Calculated properties

Calculations on ruthenium silver phosphide (Ru2AgP3) [Pm, monoclinic] with r2SCAN+rVV10 (remark: the magnetic order is undecided) yield a maximum local magnetic moment of 0.22 μB, a magnetization of 0.00 T, an absolute spin polarisation at the Fermi level of 1 % and an energy change from FM to the most stable non-FM ordering of 0.0 meV per magnetic atom. Calculations on FeRhO2(SO4) [C222, orthorhombic] with r2SCAN+U+rVV10 yield a maximum local magnetic moment of 3.94 μB, a magnetization of 0.00 T and an energy change from FM to the most stable non-FM ordering of -92 meV per magnetic atom. Calculations on iron molybdenum oxide (FeMo3O6) [R3, rhombohedral] with r2SCAN+U yield a maximum local magnetic moment of 3.88 μB, a magnetization of 0.00 T and an energy change from FM to the most stable non-FM ordering of -236 meV per magnetic atom. With r2SCAN meta-GGA, we obtain for Pb2Ni3O9 [I23] (remark: the magnetic order is undecided) a maximum local magnetic moment of 0.08 μB, a magnetization of 0.07 T and an absolute spin polarisation at the Fermi level of 56 %. Calculations on Fe2Sc2OF10 [Fmmm, orthorhombic] with r2SCAN+U yield a maximum local magnetic moment of 3.73 μB, a magnetization of 0.00 T and an energy change from FM to the most stable non-FM ordering of -251 meV per magnetic atom. Calculations on Cu3B7O13 [F-43c] with r2SCAN+U (remark: the magnetic order is undecided) yield a maximum local magnetic moment of 0.51 μB, a magnetization of 0.11 T, an absolute spin polarisation at the Fermi level of 100 % and an energy change from FM to the most stable non-FM ordering of 0.0 meV per magnetic atom. With r2SCAN meta-GGA, we obtain for potassium vanadium telluride (KVTe2) [Cmcm, orthorhombic] (remark: the magnetic order is undecided) a maximum local magnetic moment of 2.16 μB, a magnetization of 0.20 T, an absolute spin polarisation at the Fermi level of 77 % and an energy change from FM to the most stable non-FM ordering of 0.0 meV per magnetic atom. With r2SCAN+U, we obtain for yttrium titanium oxide (Y3TiO6) [Cmmm, orthorhombic] a maximum local magnetic moment of 0.63 μB, a magnetization of 0.00 T and an energy change from FM to the most stable non-FM ordering of -66 meV per magnetic atom. With r2SCAN meta-GGA, we obtain for the Mn-Cu-Sn compound MnCu4Sn [F-43m, cubic] a maximum local magnetic moment of 4.25 μB, a magnetization of 0.00 T, an absolute spin polarisation at the Fermi level of 0.00 % and an energy change from FM to the most stable non-FM ordering of -54 meV per magnetic atom. In experiments on MnCu4Sn (F-43m), the ordered moment is 4.7 μB (for Mn, at 22 K, by neutron diffraction). Calculations on the Co-Ti-Ga compound Co2TiGa [I4/mmm, tetragonal] with r2SCAN meta-GGA yield a maximum local magnetic moment of 1.17 μB, a magnetization of 0.00 T, an absolute spin polarisation at the Fermi level of 0.00 % and an energy change from FM to the most stable non-FM ordering of -41 meV per magnetic atom. Experimentally, Co2TiGa (L2_1, Fm-3m) has a saturation moment per atom of 0.2 μB. With r2SCAN meta-GGA, we obtain for the Sc-Fe-Rh compound Sc4FeRh3 [Im-3m, cubic] (remark: the magnetic order is undecided) a maximum local magnetic moment of 2.26 μB, a magnetization of 0.00 T and an absolute spin polarisation at the Fermi level of 0.00 %. Calculations on orthorhombic CaMoO3 with r2SCAN+U yield a maximum local magnetic moment of 1.02 μB, a magnetization of 0.00 T and an energy change from FM to the most stable non-FM ordering of -62 meV per magnetic atom.